Simulation summary

Q: What does PBE give for AlSF in P-6m2?
A: The formation energy per atom is -1.94 eV/atom.

Task: estimate the r2SCAN result for Ca₄In₃Ge₄ in C2/m, No. 12.
Answer: hyperbolic window width ΔE 0.00 eV, CIELAB chroma C*ab 3, L* value 78, a* (+ red, − green) 1, CIE 1976 colour parameter b* -3 and lowest principal plasma energy 2.37 eV

Task: estimate the r2SCAN result for NaBBr4 in P21/m.
Answer: ε_inf 2.83

Task: estimate the a calculation of effective masses (r2SCAN on HSE06+D3's structure, without spin-orbit coupling) result for InOCl in Pmmn.
Answer: average effective mass of holes 1.70 m0, electron density-of-states effective mass 0.35 m0, m*e along the lightest axis 0.30 m0, heaviest principal electron mass 0.43 m0, interband spacing to the next-higher band at the electron band edge 2.73 eV and hole density-of-states effective mass 5.94 m0

Task: estimate the r2SCAN+rVV10 result for Na2MnSbCl in P4/nmm.
Answer: ρ 3.57 g/cc, energy above the lowest-energy combination of other phases 39 meV atom⁻¹ and cohesive energy (E_coh) 3.08 eV/atom

Task: estimate the r2SCAN result for AsO in P21/c.
Answer: formation energy per atom -0.84 eV/atom

Task: estimate the r2SCAN, of the electrons alone, at long wavelengths result for Na2CuAs in Cmcm.
Answer: refractive index 3.050 and birefringence δ 1.073

Q: What does r2SCAN give for Au₂SnBr₆ in Fddd, No. 70?
A: The ε_inf is 4.38.

Q: What does r2SCAN give for LiSi₈ in Amm2, No. 38?
A: The ρ is 2.32 g/cc, the cohesive energy (E_coh) is 4.26 eV/atom and the N(EF) is 0.293 per eV per atom.

Task: estimate the r2SCAN result for Ti₂MoPt in Fm3̄m, No. 225.
Answer: formation energy per atom -0.70 eV/atom

Experimentally, CH2ClF (P21) has a volume of 13.39 Å³/atom (30 K, diffraction).
Task: estimate the rev-vdW-DF2 result for CH2ClF in P21.
Answer: volume 13.4 Å^3/atom

As measured, LaCuO2 (R-3m) has a highest zone-centre phonon of 652 cm⁻¹ (3-layer polytype, powder, Raman).
Task: estimate the PBEsol, harmonic result for delafossite LaCuO₂ in R3̄m, No. 166 (element: Cu).
Answer: lowest Γ-point optical phonon frequency (PBEsol, negative if imaginary) 114 cm-1, ω_max(Γ) (PBEsol, no NAC) 649 cm-1, minimum phonon wavenumber over wave vectors that double the unit cell (DFT-PBEsol, negative when imaginary) 20 cm-1, PBEsol frequency of the most unstable phonon mode (negative, or 0 if no mode is unstable) 0 cm-1, ω_max (PBEsol phonons) 706 cm-1 and PBEsol mean phonon frequency ⟨ω⟩ 268 cm-1

In the lab, SrGeO3 (Pm-3m) shows a smallest direct gap of 3.5 eV (cubic perovskite).
Q: What does HSE06 give for cubic perovskite strontium germanate?
A: The calculated minimum direct energy gap is 2.73 eV.

As measured, MgCl2 (R-3m) has a band gap of 9.2 eV.
Q: What does HSE06 give for MgCl₂ (magnesium chloride) in Pnma, No. 62?
A: The calculated band gap is 6.61 eV.

Q: What does r2SCAN give for Li₂Si in R3̄m, No. 166?
A: The volume is 16.8 Å^3/atom.

Q: What does r2SCAN, averaged at 300 K give for NaCdSb in Pnma, No. 62?
A: The average effective mass of holes is 0.52 m0.

Task: estimate the r2SCAN result for Rb₂TlSn₃F₉ in Pm, No. 6.
Answer: volume 21.8 Å^3/atom

Task: estimate the r2SCAN result for Li₇N₂H in R3̄m, No. 166.
Answer: formation energy per atom -0.41 eV/atom

Task: estimate the r2SCAN result for Ba₅Zr₂O₉ in P2/c, No. 13.
Answer: ρ 5.95 g/cc, energy above the lowest-energy combination of other phases 24 meV atom⁻¹ and cohesive energy (E_coh) 6.22 eV/atom

Q: What does r2SCAN give for Y₂CF₂ in P3̄m1, No. 164?
A: The calculated band gap is 1.43 eV.

Q: What does r2SCAN give for SrIn₈ in I4/mmm, No. 139?
A: The volume is 27.4 Å^3/atom.

Q: What does r2SCAN give for LiSc2Be6P6 in P-31m?
A: The r2SCAN electron-phonon resistivity at 300 K in the lowest-resistivity direction is 18.60 μΩ cm, the resistivity anisotropy ρ_max/ρ_min (r2SCAN) is 11.63, the phonon-limited resistivity at 77 K from the Ziman formula (r2SCAN) is 2.07 μΩ cm, the temperature coefficient of the phonon-limited resistivity at 300 K is 0.435 % per K, the r2SCAN Drude scattering time τ at 300 K is 25.3 fs and the ħω_p (r²SCAN) is 2.69 eV.

Experimentally, MnRhAs (P-62m) has a volume of 15.02 Å³/atom (diffraction).
Task: estimate the r2SCAN result for MnRhAs in P6̄2m, No. 189.
Answer: volume 15.0 Å^3/atom

Q: What does an optimally tuned hybrid with spin-orbit coupling give for YI₃ (yttrium iodide) in R3̄, No. 148?
A: The calculated band gap is 4.57 eV.

Q: What does PBEsol, Reuss's bound at 300 K give for HoPd4Ge3 in P4/mmm?
A: The PBEsol-calculated K_Reuss at 300 K is 127.1 GPa.

Q: What does r2SCAN+rVV10 give for Li₃TlTiSe₄ in P4̄3m, No. 215?
A: The formation energy per atom is -1.16 eV/atom.

Task: estimate the r2SCAN+rVV10 result for Zr₂SnSb₃ in Pmc2₁, No. 26.
Answer: net spin moment 0.00 μ_B/atom

Task: estimate the r2SCAN result for LiRu2Ir in P3m1.
Answer: electrical resistivity due to phonon scattering at 300 K along the least resistive direction 8.48 μΩ cm, resistivity anisotropy ρ_max/ρ_min 4.19, phonon-limited resistivity at 77 K from the Ziman formula (r2SCAN) 1.44 μΩ cm, phonon-limited temperature coefficient of resistivity α (r2SCAN, 300 K) 0.375 % per K, r2SCAN Drude scattering time τ at 300 K 11.0 fs and ħω_p (r²SCAN) 6.25 eV

Q: What does PBE give for YMgInTe₃ in R3m, No. 160?
A: The ρ is 4.87 g/cc, the energy above the lowest-energy combination of other phases is 25 meV atom⁻¹ and the cohesive energy (E_coh) is 3.48 eV/atom.

Q: What does HSE06+D3 give for CdSb2Po2Br4 in P3m1?
A: The calculated band gap is 0.92 eV.

Q: What does r2SCAN give for Tc₅ZnGa₃Si₆ in Cm, No. 8?
A: The volume is 13.3 Å^3/atom.

Task: estimate the r2SCAN result for UIr₂B₂C in I4/mmm, No. 139.
Answer: formation energy per atom -0.56 eV/atom